First-principles data

[r2SCAN] Ti5In2 in C2/m: average volume per atom = 18.2 Å³ per atom
[MACE-MPA-0 (machine-learned potential)] tetragonal SmTi₂FeN in P4/mmm, #123, external pressure of 3 GPa: average volume per atom = 16.5 Å³ per atom
[r²SCAN+D4] BNH2 in P43212, at 2 GPa: average volume per atom = 8.1 Å³ per atom [observed: BNH2 (P43212) at ambient pressure: volume = 10.14 Å³/atom (diffraction)]
[r2SCAN] rhombohedral Mn₂Fe₂Co₃ in R3m, #160 (remark: doubtful): average volume per atom = 12.4 Å³ per atom
[SCAN+rVV10] trigonal ordered ZrSnS₂.₅Se₁.₅ in P3m1, #156, external pressure of 2 GPa: average volume per atom = 22.8 Å³ per atom
[r²SCAN-L] face-centered cubic rhodium metal: average volume per atom = 14.0 Å³ per atom [observed: volume = 13.75 Å³/atom (diffraction)]
[r2SCAN] B2 PdCu: average volume per atom = 13.4 Å³ per atom [observed: volume = 13.34 Å³/atom (diffraction)]
[PBEsol] Pd3NiAu2 in P4/mmm, spins alternating (001) planes: average volume per atom = 14.7 Å³ per atom
[MACE-MPA-0 (machine-learned potential)] orthorhombic copper(II) oxide (CuO) in Cmce, #64, uniaxial [100] strain of +1% (remark: doubtful: it relaxed to a cell whose proportions differ from the given one's by over 8%): average volume per atom = 11.2 Å³ per atom [observed: unstrained CuO (C2/c): volume = 10.11 Å³/atom (diffraction)]
[PET-OMat-S (machine-learned potential)] Sn2HgBi2 in I4/mmm: average volume per atom = 36.4 Å³ per atom
[HSE06+D3] triclinic C₁₀H₆Se₂ in P1̄, #2: average volume per atom = 12.2 Å³ per atom [observed: volume = 12.25 Å³/atom (298 K, diffraction)]
[PBEsol] Ta2FeCo2 in Immm: average volume per atom = 13.3 Å³ per atom
[MACE-MPA-0 (machine-learned potential)] orthorhombic V₂Pt₃ in Immm, #71, +1.5% isotropic strain within the (100) plane: average volume per atom = 14.9 Å³ per atom
[PET-MAD-S 1.6 (machine-learned potential)] trigonal CoPtPd₂Si₅ in P3m1, #156: average volume per atom = 15.2 Å³ per atom
[r2SCAN] Sr2RuS4 in I4/mmm, at 4 GPa: average volume per atom = 21.7 Å³ per atom
[PBEsol] Sc8Fe3RuPd4 in I4/mmm, at 3 GPa: average volume per atom = 15.7 Å³ per atom
[r2SCAN] trigonal ytterbium oxysulfide (Yb₂O₂S) in P3̄m1, #164, external pressure of 3 GPa: average volume per atom = 15.0 Å³ per atom
[rVV10] C14H10N4S4 in C2/m, -2.4% uniaxial strain along [001]: average volume per atom = 10.9 Å³ per atom
[PBEsol] tetragonal ordered Zr₀.₅Ti₀.₅O₂ in I4₁md, #109, external pressure of 3 GPa: average volume per atom = 11.4 Å³ per atom
[HSE03] monoclinic NbW₂Mo₈ in C2/m, #12, -1.6% isotropic strain within the (010) plane: average volume per atom = 15.3 Å³ per atom
[PBEsol] orthorhombic copper titanate (CuTiO₃) in Pnma, #62: average volume per atom = 9.7 Å³ per atom
[PET-OMat-S+D3(BJ) (machine-learned potential)] rhombohedral CH₆BF₄N₃ in R3m, #160, external pressure of 2 GPa: average volume per atom = 8.3 Å³ per atom [observed: CH6BF4N3 (R3m) at ambient pressure: volume = 9.73 Å³/atom (diffraction)]
[MACE-MPA-0 (machine-learned potential)] UReB3 in P63/mmc, +2.4% uniaxial strain along [11-20]: average volume per atom = 11.6 Å³ per atom [observed: unstrained UReB3 (P63/mmc): volume = 11.40 Å³/atom (diffraction)]
[PET-OMat-S (machine-learned potential)] tetragonal UAsSe in P4/nmm, #129: average volume per atom = 22.0 Å³ per atom [observed: volume = 22.11 Å³/atom (diffraction)]